First-principles data

Compound	Symmetry	measured	Theory	Remark	Result
NaB3O5	P21/c, monoclinic	volume = 11.12 Å³/atom (diffraction)	BEEF-vdW	-	volume per atom 11.5 A^3/atom
cubic Cs2AgBiBr6	-	highest zone-centre phonon = 177 cm⁻¹ (by Raman spectroscopy, on a single crystal)	optB86b-vdW	without LO-TO splitting	highest phonon wavenumber at q = 0 (without LO–TO splitting) 175 cm-1